We ran r²SCAN+rVV10 on triclinic SiSn$_{2}$Te$_{6}$ (P$\bar{1}$) and found that its net spin moment is 0.00 μ_B/atom.
We ran r²SCAN+rVV10 on monoclinic GaNbS$_{5}$W (Pm) and found that its net spin moment is 0.00 μ_B/atom.
We ran r²SCAN+U+rVV10 on Co2Sb2O5 (I41/a) and found that its net spin moment is 0.00 μ_B/atom.
When triclinic La$_{2}$O$_{4}$Si (P$\bar{1}$) is calculated with r2SCAN meta-GGA, the ΔH$_{f}$ is -3.30 eV/atom.
We ran r2SCAN meta-GGA on cubic molybdenum mononitride (MoN) (Pm$\bar{3}$m) and found that its shear modulus G is 207.1 GPa and its Young modulus is 515 GPa. Measurements on MoN (P63mc) find a shear modulus of 190 GPa (ultrasonic sound velocities).
We ran PET-OMat, harmonic, on a structure that the potential relaxed and DFT didn't on tetragonal NiO$_{6}$SiY$_{2}$ (I4$_{1}$/acd) and found that its lowest zone-center optical phonon frequency (MLIP, imaginary shown as negative) is -11 cm⁻¹, its MLIP highest zone-center phonon frequency without the non-analytical correction is 912 cm⁻¹, its lowest vibrational wavenumber among modes that double the unit cell (machine-learned force field, negative when imaginary) is 13 cm⁻¹, its most negative phonon frequency (MLIP, 0 if no imaginary modes) is -11 cm⁻¹ and its maximum phonon frequency (machine-learning potential) is 916 cm⁻¹.
When orthorhombic B$_{6}$Ti$_{5}$ (Cmmm) is calculated with r2SCAN meta-GGA, the calculated energy gap is 0.00 eV.
When monoclinic MgNpO$_{6}$Ru (P2$_{1}$) is calculated with r2SCAN meta-GGA, the calculated energy gap is 0.27 eV.